Calculated properties

Sr3Mg2Cu2As4 (space group P-3m1) by r²SCAN -> static dielectric constant ε_0 16.0
Ba₂O₅Sc₂ (space group P4/mmm, no. 123), holes by r2SCAN + spin-orbit coupling -> max. power factor/τ (T = 300 K) 9.1 ×10¹⁰ W/(m K² s), max. power factor/τ (T = 600 K) 26 ×10¹⁰ W/(m K² s), max. power factor/τ (T = 900 K) 43 ×10¹⁰ W/(m K² s)
SnV3O8 (space group P1) by PBEsol+U -> highest electromechanical coupling k² in the thickness-shear mode 3.1 %, maximum effective transverse piezoelectric coefficient e_31,f 1.18 C/m2, highest figure of merit for piezoelectric energy harvesting 6.0 GPa
Cu2InBS4 (space group I-4) by r²SCAN -> heat of formation -0.52 eV atom⁻¹
CsPdAlF6 (space group Pnma) by r2SCAN and HSE06 -> static dielectric constant ε_0 6.8
rocksalt scandium nitride by r²SCAN (remark: without LO-TO splitting) -> highest optical phonon frequency at Γ 300 cm-1; vs expt.: ScN (Fm-3m): highest zone-centre phonon = 340.7 cm⁻¹ (film, spectroscopic ellipsometry)
alpha-yttrium disilicate, T = 600 K by r²SCAN -> frequency below which phonons contribute 50% of κ_L in 100 nm grains 85 cm-1, frequency below which phonons contribute 90% of κ_L in 100 nm grains 345 cm-1
BaO₁₀Si₃Y₂ (space group P2₁/m, no. 11), holes by HSE06 + spin-orbit coupling (remark: The holes are so heavy that they may hop rather than move in bands, which the calculation assumes) -> S (900 K, doping 1e+18 cm⁻³) 822 μV K⁻¹, S (900 K, doping 1e+19 cm⁻³) 624 μV K⁻¹, S (900 K, doping 1e+20 cm⁻³) 426 μV K⁻¹, S (900 K, doping 1e+21 cm⁻³) 228 μV K⁻¹
α-Zn3P2 (space group P42/nmc) by r²SCAN -> closest Zn–P contact distance 2.32 Å
eta-CMn₃W₃ by r²SCAN (remark: without LO-TO splitting) -> highest optical phonon frequency at Γ 708 cm-1
Br₂Cs₂MnO₆V₂ (space group Cmm2, no. 35) by HSE -> high-frequency dielectric constant 3.20, refractive index (RI) 1.79, optical anisotropy Δn 0.085, R (below E_g) 0.080, clamped-ion polarisability 29.2 Å³ per formula unit
Mg₃O₄V (space group Cmmm, no. 65) by r2SCAN+U -> √⟨u²⟩ per Cartesian component for Mg at 0 K 0.047 Å, √⟨u²⟩ per Cartesian component for V at 0 K 0.037 Å, √⟨u²⟩ per Cartesian component for O at 0 K 0.051 Å